In experiments on BiFeO3 (perovskite), the saturation moment per atom is 0.01 μB (in a saturating field, 5 K, weak ferromagnetism of canted antiferromagnet, epitaxial film, SQUID magnetometry). With TPSS, we obtain for rhombohedral BiFeO3 in R3c a net moment of 0.0 μB per atom.

Calculations on Au2ClBr in I4_1md with SevenNet-0+D3(BJ) (machine-learned potential) (remark: without LO-TO splitting) yield a top optical phonon of 288 cm⁻¹.

Calculations on a sheet of arsenic selenide (As2Se3) with vdW-DF2 yield an electron affinity of 4.1 eV.

Calculations on wurtzite ZnS in P63mc (+3.6% shear strain between [11-20] and [1-100]) with Stillinger-Weber (force field) yield an energy relative to the unstrained cell of 1.892 meV/atom and a shear stress of 0.914 GPa.

When Al2O3 (Pna21) is measured, the volume is 9.03 Å³/atom (diffraction). With MACE-MPA-0 (machine-learned potential), we obtain for aluminum oxide (Al2O3) in Pna2_1 a volume of 9 Å³ per atom.

With SevenNet-0 (machine-learned potential), we obtain for HfZrSnSe6 in P3m1 an elastic constant C44 of 19.29 GPa, a Poisson's ratio (Hill average) of 0.382, a longitudinal speed of sound in a polycrystal of 3.565 km/s, a transverse speed of sound in a polycrystal of 1.558 km/s and an elastic Debye temperature of 179.5 K.

With SevenNet-l3i5 (machine-learned potential), we obtain for Al3Nb3N8 in P-6 an elastic constant C44 of 34.48 GPa, a Poisson's ratio (Hill average) of 0.385, a longitudinal speed of sound in a polycrystal of 6.770 km/s, a transverse speed of sound in a polycrystal of 2.923 km/s and an elastic Debye temperature of 404.4 K.

With vdW-DF-cx, we obtain for TaMoSe2Te2 in P-6m2 (remark: doubtful: it includes the strain energy of another functional's geometry) an energy of formation of -0.4 eV per atom.

With GGA-PBE, we obtain for RbNaTa2O6 in P4/mmm an elastic constant C33 of 414.1 GPa, an elastic constant C44 of 68.77 GPa, a Poisson's ratio (Hill average) of 0.265, a longitudinal speed of sound in a polycrystal of 6.753 km/s, a transverse speed of sound in a polycrystal of 3.820 km/s and an elastic Debye temperature of 537.5 K.

Calculations on Cs3RbF4 in Cmmm with DFT-LDA (remark: doubtful: it includes the strain energy of another functional's geometry) yield an energy of formation of -3.0 eV per atom.

Calculations on Mn3Ru3Sn2 in P4mm (on the lattice of Mn3Co3Sn2) with GGA-PBE yield a net moment of 0.9 μB per atom.

With PET-OMat-S+D3(BJ) (machine-learned potential), we obtain for BiSbSe2Te in R3m a volume of 29 Å³ per atom.

Calculations on Ga5As2Sb3 in R3m (+3% uniaxial strain along [0001], other dimensions held) with GGA-PBE yield a mean distance to the nearest neighbour of 2.607 Å, a shortest distance from As to its first shell of neighbours of 2.529 Å and a longest distance from As to its first shell of neighbours of 2.592 Å.

Calculations on GeHf3O8 in C2 with TPSS (remark: doubtful: it includes the strain energy of another functional's geometry) yield an energy of formation of -2.9 eV per atom.

With GGA-PBEsol, we obtain for NiWO4 in P2/c (-2.4% uniaxial strain along [001]) a net moment of 0.3 μB per atom.

Calculations on HfTa2MoC4 in Pmm2 with GGA-PBEsol yield an energy of formation of -0.6 eV per atom.

When CrSb (P63/mmc) at ambient pressure is measured, a = 4.122, c = 5.469 Å (295 K, powder X-ray diffraction) and the density is 7.11 g/cm³. With DFT-LDA, we obtain for NiAs-type chromium antimonide (at 5 GPa) a lattice constant a of 3.838 Å, a lattice constant c of 5.547 Å, a density of 8.152 g/cm³, a mean distance to the nearest neighbour of 2.614 Å, a shortest distance from Sb to its first shell of neighbours of 2.614 Å and a longest distance from Sb to its first shell of neighbours of 2.614 Å.

Calculations on a sheet of YCI (+3% uniaxial strain along a shortest lattice vector) with GGA-PBE yield a work function of 4.4 eV.

With PET-OMat-S (machine-learned potential), we obtain for PbSi7C4Ge4 in P3m1 (at 7.5 GPa) a volume of 15 Å³ per atom.

Calculations on NbFeN2 in P-4m2 with GGA-PBEsol (remark: doubtful) yield a volume of 11 Å³ per atom.

Calculations on magnesium dichloride (MgCl2) in P4_2/mnm (+1% biaxial strain in the (001) plane) with GGA-PBE yield a hole mass (harmonic mean over directions) of 1.642 m_e, an energy relative to the unstrained cell of 0.671 meV/atom and a mean in-plane stress, positive in tension of 0.506 GPa.

Calculations on AuCuO2 in R-3m with LAK yield a density of states within about 0.2 eV of the Fermi level of 0.478 states/eV per atom and a mean Fermi velocity of 3.344 10⁵ m/s.

With SevenNet-l3i5+D3(BJ) (machine-learned potential), we obtain for La2CH2 in I-4m2 a volume of 26 Å³ per atom.

Calculations on GaBN2 in P-6m2 with vdW-DF-cx yield a theoretical smallest direct gap of 1.876 eV.

Calculations on ZnFe2S4 in Fd-3m with RPBE (remark: doubtful) yield a density of states within about 0.4 eV of the Fermi level of 0.729 states/eV per atom and a spin polarisation near the Fermi level of -88.27 %.

With GGA-PBEsol, we obtain for YSc2GaN4 in I4/mmm a hole mass (harmonic mean over directions) of 0.403 m_e.

Calculations on Sc2GaN3 in P-3m1 (on the lattice of Sc2InN3) with GW (G0W0@PBE) yield a theoretical smallest direct gap of 2.855 eV.

With GLLB-SC, we obtain for Ge3Se2S4 in P-1 (remark: doubtful) a hole mass (harmonic mean over directions) of 0.735 m_e.

Measurements on GaN (P63mc) find a band gap of 3.4 eV (wurtzite, at Γ). Calculations on wurtzite gallium(III) nitride with HSE06 hybrid DFT yield a theoretical smallest direct gap of 2.972 eV.

With GGA-PBE, we obtain for Ba3HfTi2O9 in Amm2 (+2% uniaxial strain along [001]) a longest distance from Hf to its first shell of neighbours of 2.211 Å and a mean transverse strain of -0.220 %.

With PET-OMat-S (machine-learned potential), we obtain for Cd2Zn2S3Se in P3m1 a shear modulus (Hill average) of 22.21 GPa, a Young's modulus (Hill average) of 58.73 GPa, an elastic constant C11 of 80.70 GPa, an elastic constant C12 of 40.46 GPa, an elastic constant C13 of 36.62 GPa and an elastic constant C33 of 109.0 GPa.

Calculations on TaNb6N7 in P-6m2 (+2.4% biaxial strain in the (0001) plane) with GGA-PBE yield a lattice constant a of 3.030 Å, a lattice constant c of 20.04 Å, a density of 8.717 g/cm³, a mean distance to the nearest neighbour of 2.259 Å, a shortest distance from Nb to its first shell of neighbours of 2.258 Å and a longest distance from Nb to its first shell of neighbours of 2.268 Å.